Crystal  Symmetry  Case  Method  Remark  Result  measured
V2Li2O3Te3  R3, no. 146  in the Li2Nb2O3Te3 lattice  DFT (PBEsol)  -  mean NN distance 2.238 Å; average V-site bond length (3 nearest neighbors) 1.870 Å  -
Bi3SbTe6  Pm, no. 6  uniaxial strain ε = +2.4% along [100]  r2SCAN+D3(BJ)  -  elastic strain energy 3.137 meV per atom; axial stress under uniaxial loading (tensile positive) 1.226 GPa  -
AlGa2InO6  Cm, no. 8  -  DFT (PBE)  doubtful: it includes the strain energy of another functional's geometry  E_form -2.02 eV atom⁻¹  -
NbZr2HfN4  R3m, no. 160  uniaxial strain ε = -1.5% along [0001]  MACE-MPA-0 (machine-learned potential)  -  elastic strain energy 2.054 meV per atom; axial stress under uniaxial loading (tensile positive) -3.696 GPa  -
Cu2SnS3  Cc  -0.8% biaxial strain in the (100) plane  MACE-MPA-0 (machine-learned potential)  -  elastic strain energy 1.003 meV per atom; mean in-plane stress (negative in compression) -0.995 GPa  -
ordered GaSe0.5S0.5  P-6m2, no. 187  under biaxial strain of -1.5% in the (0001) plane, other dimensions fixed  HSE06@PBE  -  calculated lowest direct bandgap 2.174 eV  -
Sn3Ge3Si2  P3m1  +0.5% biaxial strain in the (11-20) plane  GFN1-xTB (tight binding)  -  elastic strain energy 0.451 meV per atom; mean in-plane stress (negative in compression) 0.530 GPa  -
Hf2PbSrO6  P4/mmm, no. 123  -  DFT (r2SCAN)  doubtful  electron effective mass m* 0.82 m0  -
B2AsSb  R3m  -  DFT (PBE)  -  ρ 5.591 g/cm^3; mean NN distance 2.134 Å; lattice parameter a 3.577 Å; c-axis length 17.55 Å; average B-site bond length (4 nearest neighbors) 2.193 Å  -
Ga2Al3BN6  P3m1  -  PET-OMAD-S (machine-learned potential)  -  E_form -0.99 eV atom⁻¹  -
NaMgHCl2  P2/m  -  SevenNet-0+D3(BJ) (machine-learned potential)  -  E_form -1.41 eV atom⁻¹  -
GeSiO4  P21  -1.6% biaxial strain in the (001) plane  revPBE+D3(BJ)  -  electron effective mass m* 0.63 m0  -
VTaS5  Pm, no. 6  -  DFT (PBE)  -  E_form -0.49 eV atom⁻¹  -
zinc-blende cadmium selenide  F-43m, no. 216  -  DFT (PBEsol)  -  ρ 5.650 g/cm^3; mean NN distance 2.634 Å; lattice parameter a 6.082 Å; average Se-site bond length (4 nearest neighbors) 2.634 Å  density = 5.66 g/cm³ (zinc blende), a = 6.05 Å (cubic, 300 K)
tantalum disilicide  Fm-3m, no. 225  -  MACE-MPA-0 (machine-learned potential)  -  cell volume per atom 18.6 A^3/atom  TaSi2 (P6422): volume = 14.47 Å³/atom (diffraction)
SnI2  -  sheet, on the lattice of GeI2  WC  -  hole effective mass m_h* harmonically averaged over directions 0.833 m0  -